First-principles data

crystal & space group & system & experiment & functional & remark & result \\
\hline
wurtzite AlN & P63mc & - & - & mBJ & - & electron band mass 0.34 mₑ \\
tetragonal perovskite lead titanate & - & external pressure of 20 GPa & - & GLLB-SC & - & calculated minimum direct band gap 2.859 eV \\
Ba2N & R-3m & - & volume 35.03 Å³/atom (293 K, diffraction) & PBEsol & - & V/N 33.3 Å³ per atom \\
rock-salt scandium nitride & Fm-3m, no. 225 & +2.25% (001) biaxial strain, out-of-plane dimension fixed & unstrained ScN (Fm-3m): band gap 0.9 eV & PW91 & - & calculated electronic band gap 0.00 eV \\
W3Nb & Pm-3m, no. 221 & - & - & revTPSS & - & average DOS within approximately ±0.2 eV of the Fermi level 1.452 states/eV per atom; ⟨v_F⟩ 3.487 10⁵ m/s \\
hexagonal zinc selenide & - & - & band gap 2.8 eV (wurtzite, 0 K, direct) & HSE06+D3(BJ) & - & calculated electronic band gap 2.49 eV \\
B3P2Sb & Imm2, no. 44 & - & - & PBEsol & doubtful & electron band mass 0.29 mₑ \\
B3N2P & I-4m2, no. 119 & - & - & AM05 & - & lowest Γ-point phonon frequency excluding acoustic modes (imaginary reported as negative) 348.4 cm-1; average ε_∞ 8.119; orientationally averaged refractive index in the long-wavelength limit 2.849 \\